Computed values

ZrK<sub>2</sub>F<sub>4</sub>Br<sub>2</sub> (space group I4/mmm) / GGA-PBEsol / B<sub>0</sub> 17 GPa
Si5C3 (space group P-4m2) / WC (remark: doubtful) / density of states within about 0.2 eV of the Fermi energy 0.277 states/eV per atom
CoNi4Al5 (space group P3m1) / PBEsol+DMFT / maximum long-time d-shell magnetic moment in the paramagnetic phase 0.552 μB / largest unscreened (instantaneous) d-shell local moment 1.509 μB / quasiparticle mass renormalization 1.590
CrPt3 (space group P63/mmc), spins up-up-down-down / OFR2 / total magnetic moment per atom 0.00 μ_B/atom; vs experiment: Cr0.25Pt0.75 (Pm-3m): saturation moment per atom 0.63 μB (spontaneous magnetization)
alpha-V<sub>2</sub>O<sub>5</sub> / r²SCAN+D3(BJ) (remark: doubtful) / directional harmonic mean hole mass ⟨1/m<sub>h</sub>*⟩⁻¹ 2.497 mₑ
BaGa2Se2Te2 (space group Cccm) / SCAN+rVV10 / formation energy -1.01 eV per atom
Hf<sub>3</sub>SrBa<sub>2</sub>O<sub>9</sub> (space group P4/mmm), at 4.5 GPa / GLLB-SC / calculated bandgap energy 6.71 eV
GaCa<sub>2</sub>BaO<sub>4</sub>F (space group I4/mcm) / DD-PBE0 / calculated bandgap energy 6.78 eV
Pb<sub>8</sub>S<sub>5</sub>SeTe<sub>2</sub> (space group P2/m), +4.5% uniaxial strain along [001] / SOGGA11 / calculated bandgap energy 0.00 eV
Zn<sub>6</sub>BeSe<sub>7</sub> (space group R3m) / PET-OMat-S (machine-learned potential) / G<sub>H</sub> 28.85 GPa / VRH-averaged elastic modulus E 74.13 GPa / c<sub>11</sub> 100.2 GPa / c<sub>12</sub> 37.86 GPa / c<sub>13</sub> 31.78 GPa / c<sub>33</sub> 113.3 GPa
LaY3Si4 (space group Amm2), Amm2 order with 50% unlike pairs / GGA-PBEsol / density of states within about 0.4 eV of the Fermi energy 0.642 states/eV per atom / energy difference ΔE with respect to the Amm2 arrangement having 39% dissimilar-atom pairs -17.77 meV/atom
Al<sub>4</sub>Ni<sub>2</sub>AgIr (space group I4mm) / GGA-PBEsol / density of states within about 0.2 eV of the Fermi energy 0.425 states/eV per atom / G<sub>H</sub> 55.29 GPa / VRH-averaged elastic modulus E 149.3 GPa / c<sub>11</sub> 269.6 GPa / c<sub>12</sub> 81.40 GPa / c<sub>13</sub> 147.8 GPa
double perovskite WCuSr<sub>2</sub>O<sub>6</sub>, -1.5% biaxial strain in the (100) plane / GGA-PBEsol / atomic volume 12.1 Å³/atom; vs experiment: unstrained WCuSr2O6 (I4/m): volume 12.32 Å³/atom (diffraction)
Si<sub>2</sub>CGe (space group Cmm2), +1% uniaxial strain along [001] / r²SCAN / calculated bandgap energy 0.00 eV
Ti<sub>2</sub>SSe<sub>3</sub> (space group Cm) / MACE-MPA-0 (machine-learned potential) (remark: doubtful: it includes the strain energy of another functional's geometry) / ΔE relative to the Pmm2 configuration -1.140 meV/atom
C<sub>12</sub>H<sub>12</sub>Cl<sub>4</sub>N<sub>2</sub>Pd (space group P-1) / HSE06+D3(BJ) / calculated bandgap energy 2.38 eV
In4Al2P3Sb2As (space group R3), -2.25% biaxial strain in the (10-10) plane, other dimensions held / HSE / calculated minimum vertical band gap 0.577 eV / energy relative to the unstrained structure 13.43 meV/atom / average in-plane stress (σ<sub>xx</sub> + σ<sub>yy</sub>)/2 (tensile > 0) -3.661 GPa
FeNi2Ga (space group P4/mmm) / PBEsol+SOC / total magnetic moment per atom 0.76 μ_B/atom; vs experiment: FeNi2Ga (orthorhombic martensite): saturation moment per atom 0.792 μB (5 K)
M-Nb<sub>2</sub>O<sub>5</sub>, +2% uniaxial strain along [110] / r²SCAN+SOC / electron band mass 0.60 mₑ; vs experiment: unstrained Nb2O5 (phase not stated): electron mass 3 m_e (density-of-states)
Rh<sub>8</sub>W<sub>3</sub>Mo (space group Pm) / BEEF-vdW / calculated bandgap energy 0.00 eV
InYCO (space group R-3m) / GGA-PBEsol / θ<sub>D</sub> from the mean sound velocity 458.4 K
Cu<sub>2</sub>Au<sub>3</sub> (space group R-3m), on the lattice of Pd3Cu2 / GGA-PBEsol / density of states within about 0.2 eV of the Fermi energy 0.283 states/eV per atom / G<sub>H</sub> 64.04 GPa / VRH-averaged elastic modulus E 179.5 GPa / c<sub>11</sub> 450.9 GPa / c<sub>12</sub> 272.2 GPa / c<sub>13</sub> 222.5 GPa
CuGeIn<sub>2</sub>O<sub>5</sub> (space group P3m1) / rev-vdW-DF2 / formation energy -1.14 eV per atom
Mo2ZnO4 (space group Fd-3m), +0.75% uniaxial strain along [110] / r²SCAN / density of states within about 0.4 eV of the Fermi energy 0.494 states/eV per atom / energy relative to the unstrained structure 0.165 meV/atom / axial stress under uniaxial loading (tensile positive) 0.665 GPa